Simulation summary

Formula; Space group; System; Functional; Remark; Result; experimental value
rhombohedral Rb3Au3Sb2; R-3m, rhombohedral; -; MACE-MPA-0 (machine-learned potential); -; volume 35 Å³/atom; volume 32.49 Å³/atom (diffraction)
L21 VMn2Al; -; -; PBEsol; doubtful; volume 12 Å³/atom; -
TiPdAgSi; F-43m; -; PBEsol; -; formation energy -0.3 eV/atom; -
trigonal ordered Hf0.5Zr0.5Mo2N3; P312, trigonal; -1% biaxial strain in the (0001) plane; r2SCAN+SOC; -; computed band gap 0.0 eV; -
cubic Cu4MnF7; F-43m, cubic; -; PBE+U; -; volume 16 Å³/atom; -
hexagonal LaCl3; P63/m; -2.4% biaxial strain in the (0001) plane, other dimensions held; HSE06@PBE; -; computed smallest direct gap 6.875 eV; unstrained LaCl3 (P63/m): band gap 7.0 eV
tetragonal YSc2InN4; P4/mmm, tetragonal; -; PBE; without LO-TO splitting; highest zone-center phonon frequency 608 cm-1; -
In4AlGaTe6; -; sheet; HSE06@PBE; -; computed smallest direct gap 2.288 eV; -
rhombohedral NaBiS2; R-3m, rhombohedral; -; PBE0; -; computed band gap 2.8 eV; NaBiS2 (alloy, Fm-3m): band gap 1.4 eV (nanostructure, optical absorption)
In3Ga; Cmmm; -; optB86b-vdW; doubtful; mean Fermi velocity 10.36 10⁵ m/s; -
hexagonal BP; P63/mmc, hexagonal; -; LDA; doubtful; "elastic constant C44 9.00 GPa; Poisson's ratio (Hill average) 0.224"; BP (F-43m): Poisson's ratio 0.19
cubic ordered Al0.75Ga0.25N; Pm-3m, cubic; at 16 GPa; GW (G₀W₀@PBE); -; computed smallest direct gap 4.068 eV; Al0.75Ga0.25N (alloy, P63mc): band gap 5.2 eV (film, doped, 295 K, photoluminescence)
tetragonal WSi2; -; -2.25% biaxial strain in the (100) plane, other dimensions held; PET-OMat-S (machine-learned potential); -; lowest optical phonon at the zone centre (negative if imaginary) 274.0 cm⁻¹; -
monoclinic MgHfO3; C2/m, monoclinic; -; PBEsol; -; mean electron effective mass 1.55 m_e; -
Zr2TiNiSi4; Pm; -3% uniaxial strain along [010], other dimensions held; PBE; -; "density of states within about 0.2 eV of the Fermi level 0.508 states/eV per atom; energy relative to the unstrained cell 11.01 meV/atom; uniaxial stress, positive in tension -7.704 GPa"; -
cubic ordered AlSb0.75As0.25; P-43m, cubic; -; MACE-MPA-0 (machine-learned potential); without LO-TO splitting; highest zone-center phonon frequency 302 cm-1; -
akimotoite (MgSiO3); R-3; -1.5% biaxial strain in the (0001) plane; PBEsol; -; lowest optical phonon at the zone centre (negative if imaginary) 289.1 cm⁻¹; -
trigonal Ga2NAs; P3m1, trigonal; -; MACE-MPA-0 (machine-learned potential); -; elastic constant C44 31.62 GPa; -
tetragonal ordered Sc0.5Al0.5N; P4/mmm, tetragonal; +1.6% biaxial strain in the (110) plane, other dimensions held; r2SCAN; -; lowest optical phonon at the zone centre (negative if imaginary) -75.79 cm⁻¹; -
hexagonal BiTeCl; P63mc, hexagonal; +0.8% biaxial strain in the (0001) plane; PET-OMAD-S+D3(BJ) (machine-learned potential); -; volume 30 Å³/atom; -
CuAu-ordered AgInSe2; -; -; LDA; -; formation energy -0.3 eV/atom; AgInSe2 (I-42d): formation enthalpy -241.8 kJ/mol
SnWO5; Pm; -; HSE06@PBE; -; computed band gap 2.1 eV; -
Ag5CuSn2; Pmm2; -1.5% uniaxial strain along [100]; PBEsol; -; "lattice constant a 4.641 Å; lattice constant b 5.844 Å; lattice constant c 5.137 Å; density 10.02 g/cm³; mean distance to the nearest neighbour 2.858 Å; shortest distance from Cu to its first shell of neighbours 2.847 Å"; -
orthorhombic FeCoPdCu; Pmmm, orthorhombic; -; PBEsol; -; net magnetic moment 1.2 μB/atom; -